compound; space group; case; theory; remark; result; measured
orthorhombic TlTaS3; Pnma; -; r2SCAN; -; "a-axis lattice constant 9.322 Å; b 3.524 Å; unit-cell edge length c 14.46 Å; density ρ 6.732 g/cm³; average nearest-neighbor distance 2.511 Å; shortest S–neighbor distance in the first coordination shell 2.241 Å"; a = 9.228, b = 3.503, c = 14.209 Å (diffraction, on the paper's own axes)
trigonal YGaN2; P3m1; -; PBE; doubtful; "average ε_∞ 7.484; static refractive index n(0) averaged over directions 2.736"; -
B33 CuZr; -; -; MEAM (force field); doubtful: it relaxed to a cell whose proportions differ from the given one's by over 8%; ΔE relative to Cm 16.74 meV atom⁻¹; -
HP3-SiS2; -; +1.6% biaxial strain in (001), no Poisson relaxation; revPBE+D3(BJ); "doubtful: it relaxed to a cell whose proportions differ from the given one's by over 8%; without LO-TO splitting"; highest phonon wavenumber at q = 0 (without LO–TO splitting) 547 1/cm; unstrained SiS2 (bulk chain structure of edge-sharing tetrahedra, Ibam): highest zone-centre phonon = 630 cm⁻¹ (Raman)
In3Al3P2Sb4; P3m1; on the lattice of In3Al3As2Sb4; r2SCAN; -; "average nearest-neighbor distance 2.599 Å; average P-site bond length (4 nearest neighbors) 2.592 Å"; -
hexagonal ordered W0.5Mo0.5NBr; P-6m2; with the lattice vectors of WMoN2Cl2; vdW-DF-cx; -; density of states within about 0.2 eV of the Fermi energy 0.620 states/eV per atom; -
monoclinic ordered GeS0.25Se0.75; Pm; biaxial ε_∥ = -1%, (001) plane; HSE06@PBE; -; calculated electronic band gap 1.09 eV; GeS0.25Se0.75 (alloy, Pnma): band gap = 1.27 eV (nanostructure, diffuse reflectance)
rhombohedral LuTaO4; R-3m; -; PET-OMat-S+D3(BJ) (machine-learned potential); -; bulk modulus K 241 GPa; -
hexagonal AlSb; P63/mmc; -; PET-MAD-S 1.6 (machine-learned potential); -; volume 23.4 Å^3/atom; AlSb (F-43m): volume = 28.86 Å³/atom (diffraction)
Hf2TiNb3N6; P3m1; +3% uniaxial strain along [11-20]; LDA; -; "a-axis lattice constant 3.095 Å; unit-cell edge length c 14.95 Å; density ρ 10.09 g/cm³; average nearest-neighbor distance 2.164 Å; shortest Nb–neighbor distance in the first coordination shell 2.176 Å; distance from niobium to the furthest atom in its first coordination sphere 2.232 Å"; -
cubic TiSiO4; F-43m; -; SevenNet-l3i5+D3(BJ) (machine-learned potential); without LO-TO splitting; highest phonon wavenumber at q = 0 (without LO–TO splitting) 1044 1/cm; -
CoAsP; P21; -3.6% biaxial strain in the (001) plane, other dimensions held; PBE; doubtful; average in-plane stress (tensile positive) -16.55 GPa; -
rhombohedral HfTi4C2N3; R3m; biaxial ε_∥ = +0.5%, (0001) plane; PBEsol; -; volume 10.1 Å^3/atom; -
ordered In0.5Ga0.5Se; -; sheet; r2SCAN; -; frequency of the lowest Γ-point optical mode (negative values denote imaginary frequencies) 47.45 1/cm; -
monoclinic Zn2Sn2GeO8; C2/m; -; MACE-MPA-0 (machine-learned potential); -; "Hill shear modulus 49.76 GPa; VRH-averaged elastic modulus E 131.7 GPa; ν_H 0.323; polycrystalline P-wave velocity 5.825 km s⁻¹; aggregate shear-wave velocity V_S 2.976 km s⁻¹; Debye temperature from elastic constants 422.9 K"; -
monoclinic AgAuB4C4; P2/m; -; PET-MAD-S 1.6 (machine-learned potential); -; volume 11.5 Å^3/atom; -